When Na2SeO (space group No. 187) is calculated with PBE, the mean atomic volume is 19.8 Å3/atom.
We ran rev-vdW-DF2 on CoSBr (space group No. 59) (keeping the RhSBr lattice) and found that its calculated energy band gap is 0.00 eV.
We ran PBEsol on CoFe (space group No. 166) (+0.75% uniaxial deformation along [0001]) (remark: doubtful) and found that its electronic density of states near the Fermi level (within about 0.2 eV) is 1.260 states/eV per atom and its spin polarisation near the Fermi level is -33.05 %.
We ran MACE-MPA-0 (machine-learned potential) on Fe2PtPd9 (space group No. 123) and found that its elastic stiffness c44 is 99.18 GPa, its Poisson's ratio (Voigt–Reuss–Hill average) is 0.321, its polycrystalline longitudinal sound velocity is 4.801 km s⁻¹, its polycrystalline transverse sound velocity is 2.466 km s⁻¹ and its ΘD (elastic) is 333.6 K.
When NbMo3N4 (space group No. 164) is calculated with PET-MAD-S 1.6 (machine-learned potential), the bulk modulus B0 is 297 GPa.
When LaSi2NbO8 (space group No. 119) is calculated with MACE-MPA-0 (machine-learned potential), the elastic stiffness c44 is 43.64 GPa, the Poisson's ratio (Voigt–Reuss–Hill average) is 0.349, the polycrystalline longitudinal sound velocity is 7.077 km s⁻¹, the polycrystalline transverse sound velocity is 3.412 km s⁻¹ and the ΘD (elastic) is 495.3 K.
When TiPtSiP (space group No. 129) is calculated with PBE, the electronic density of states near the Fermi level (within about 0.2 eV) is 0.473 states/eV per atom.
We ran PBEsol on Ca2NbSnO6 (space group No. 87) (under an applied pressure of 7.5 GPa) and found that its electronic density of states near the Fermi level (within about 0.2 eV) is 0.722 states/eV per atom.
We ran PBEsol on SnHfO4 (space group Cmmm) and found that its lowest zone-center optical phonon frequency (negative if imaginary) is 119.2 1/cm and its average ε∞ is 4.523.
We ran MACE-MPA-0 (machine-learned potential) on TiInN2 (space group No. 12) (uniaxial [010] strain of +1%, laterally clamped) and found that its E(ε) − E(0) is 1.181 meV per atom and its longitudinal stress in uniaxial tension (+) or compression (−) is 3.252 GPa.
We ran LDA on PrAlGe (space group No. 109) and found that its magnetic moment is 0.75 μB/atom. Measurements on PrAlGe (I41md) find a net moment of 0.767 μB/atom (along c, at a low temperature, from the magnetisation, on a single crystal).
When CuPt-ordered InAlP2 (space group R3m) (-2.4% biaxial strain in the (0001) plane) is calculated with HSE06@PBE, the calculated direct gap Eg,dir is 2.368 eV. Experimentally, Al0.5In0.5P (alloy, F-43m) has a smallest direct gap of 2.61 eV (film, 6e+17 carriers per cm³, p-type cladding layer in laser structure, photoreflectance).
We ran PBEsol on AgNiPdSn (space group No. 156) (remark: doubtful) and found that its electronic density of states near the Fermi level (within about 0.2 eV) is 0.634 states/eV per atom.
We ran PBEsol on Mg3ZnO4 (space group P4/mmm) (at 5 GPa) and found that its lowest zone-center optical phonon frequency (negative if imaginary) is 147.6 1/cm.
When bcc In is calculated with LDA (remark: doubtful), the mean Fermi velocity ⟨vF⟩ is 13.64 10⁵ m/s.
When ordered Sn0.5Ge0.5O2 (space group No. 14) (+0.8% biaxial strain parallel to (001)) is calculated with HSE06@PBE, the calculated direct gap Eg,dir is 2.374 eV.